First-principles data

In experiments on SmScO3 (Pnma), the optical gap is 5.55 eV (from extrapolating the direct absorption edge, at an unstated temperature, by spectroscopic ellipsometry, on a film). B3LYP gives perovskite samarium scandium oxide (r²SCAN-relaxed geometry) (remark: 4f levels left out) a computed least direct gap of 6.50 eV.
DFT-PBEsol gives SnP2S6 [R3] a volume of 22.9 Å³/atom.